Calculated properties

Task: estimate the DFT (PBEsol) result for the Br_Se defect (site 2 of 4) in Cd3SSe2 (space group Cm) (12.5% Br substitution).
Answer: theoretical widest gap in the density of states around E_F 0.630 eV and theoretical gap between the highest occupied and lowest unoccupied levels 0.000 eV

Q: What does r2SCAN+rVV10 give for the Ge_Ga defect (next to 1 In and 3 Se) in In2Ga2SSe3 (space group P3m1) (ε_biaxial = +1%, strain plane (0001) in the ordered-cell basis, doping level 1/8)?
A: The substitutional energy is 1.7 eV.

Task: estimate the HSE06 hybrid DFT result for rock salt CdS(110) (space group Fm-3m) (5.7-Å-thick slab).
Answer: vacuum work function 5.2 eV
When CdS (P63mc) is measured, the work function is 5.01 eV.

Task: estimate the DFT (PBEsol) result for K2ZrF6 (space group C2/c).
Answer: density ρ 3.670 g/cc, unit cell dimension a 6.518 Å, unit cell dimension b 11.38 Å, conventional-cell β 90.43 deg and Zr–neighbour distance averaged over the 8 closest atoms 2.114 Å
In the lab, it shows a density of 3.48 g/cm³ (298 K) and a = 6.566, b = 11.444, c = 6.942 Å (295 K, synchrotron powder X-ray diffraction, on the paper's own axes).

Q: What does r2SCAN meta-GGA give for the H_i^{×} defect in rock salt NaF (calculated in a cell of 32 atoms)?
A: The total magnetic moment per cell is 1 Bohr magnetons and the maximum site-projected spin moment is 0.265 Bohr magnetons.

Q: What does r2SCAN meta-GGA give for alpha-CsHF2 (space group I4/mcm)?
A: The theoretical minimum direct band gap is 7.357 eV.

Q: What does HSE06 hybrid DFT give for I substituting for Te (site 2 of 4) in Cd5STe4 (space group Cm) (1 in 12) (remark: doubtful)?
A: The total magnetic moment per cell is 0.000 Bohr magnetons and the maximum site-projected spin moment is 0.000 Bohr magnetons.

Task: estimate the r2SCAN+D3(BJ) result for a freestanding sheet of ordered Sb2Se1.5Te1.5 (space group Pm) (2-layer).
Answer: cleavage energy E_cl 0.3 J m⁻²

Q: What does DFT-LDA give for Sb substituting for Sn in TiSn2Se6 (space group P-3m1) (1 in 8)?
A: The theoretical gap between the highest occupied and lowest unoccupied levels is 0.000 eV.

Q: What does PBE+D3 give for Ge2CO2 (space group I-4m2) (remark: doubtful: differences from other cells or methods may come from unequal k-meshes, smearings or other settings)?
A: The hole eff. mass (directional harmonic avg.) is 0.697 m_e.

Q: What does DFT (PBE) give for Ag3ClF2 (space group I4/mmm) (remark: doubtful: the cell is unstable against strain in DFT)?
A: The bulk elastic modulus is 49 GPa.

Task: estimate the MS2 result for the Cu-Zn-Pd compound Cu3Zn2Pd (space group P-3m1).
Answer: atomic volume 13 Å³ per atom

Task: estimate the HSE06@PBE result for the (10-10) surface of wurtzite CdSe (space group P63mc) (3.7 Å film).
Answer: conduction band minimum below the vacuum level 3.6 eV
Measurements on CdSe (P63mc) find an electron affinity of 4.95 eV (approximate value).

Task: estimate the rev-vdW-DF2 result for a freestanding sheet of ScGeBiTe4 (space group R3m) (1-layer slab).
Answer: enthalpy of formation -0.5 eV per atom

Task: estimate the r2SCAN+D3(BJ) result for Li2ZnCdP2 (space group P-4m2) (remark: doubtful: it includes the strain energy of another functional's geometry).
Answer: ΔE_mix vs. F-43m LiZnP and F-43m LiCdP 12.03 meV atom⁻¹

Q: What does DFT (PBEsol) give for the (001) face of Co-Ni compound CoNi (space group Pmmn) (4.3-Å-thick slab)?
A: The surface formation energy is 3.5 J m⁻².

Task: estimate the DFT (PBE) result for the silver copper nitride Ag3Cu3N2 (space group P-4m2).
Answer: unit cell dimension a 4.094 Å and c-axis lattice parameter 8.156 Å

Task: estimate the DFT (PBEsol) result for F substituting for O (site 3 of 3) in Al4CO4 (space group Cmc21) (1 in 16).
Answer: theoretical widest gap in the density of states around E_F 3.419 eV and theoretical gap between the highest occupied and lowest unoccupied levels 0.000 eV

Task: estimate the r2SCAN+rVV10 result for the scandium gallium aluminum nitride ScGa2Al3N6 (space group C2/m).
Answer: enthalpy of formation -1.2 eV per atom

Q: What does r2SCAN meta-GGA give for the V_Al^{×} defect (next to 3 Cu and 3 Ni) in Co-Ni-Cu-Al compound CoNiCu2Al6 (space group P3m1) (relative to the pure elements, supercell of 30 atoms)?
A: The E_f is 2.4 eV.

Q: What does revPBE+D3(BJ) give for BGaAlP3(010) (space group Imm2) (7.2-Å-thick slab)?
A: The conduction band minimum below the vacuum level is 4.7 eV.

Q: What does DFT (PBEsol) give for Cs2SnBrCl5 (space group I4mm)?
A: The average high-frequency dielectric constant is 3.073 and the n_∞ (orientational average) is 1.753.

Task: estimate the SevenNet-l3i5 (machine-learned potential) result for the Se_Te defect in B1 PbTe (1/16 substitution).
Answer: substitutional energy -0.2 eV

Task: estimate the GLLB-SC result for Mg2GeSiN4 (space group Pc).
Answer: hole eff. mass (directional harmonic avg.) 1.895 m_e